Computed values

With DFT-PBEsol, we obtain for ordered Ge0.1875Si0.8125 in No. 6 (+1.5% biaxial strain in the (001) plane) a calculated direct band gap of 0.481 eV. With r2SCAN+D3(BJ), we obtain for AlB6N7 in No. 42 (at 2 GPa) a conduction-band effective mass of 0.49 m_0. With DFT-PBE, we obtain for ordered In0.75Ga0.25P0.5As0.5 in No. 115 (+4.5% shear strain between [100] and [001]) (remark: doubtful: the gap is so narrow that the bands may be crossed or inverted) a calculated band gap of 0.04 eV. Measurements on HfSiO4 (I41/amd) find a volume of 10.73 Å³/atom (diffraction). With PET-OMat-S (machine-learned potential), we obtain for hafnon (hafnium silicate) an average volume per atom of 11.0 Å3/atom.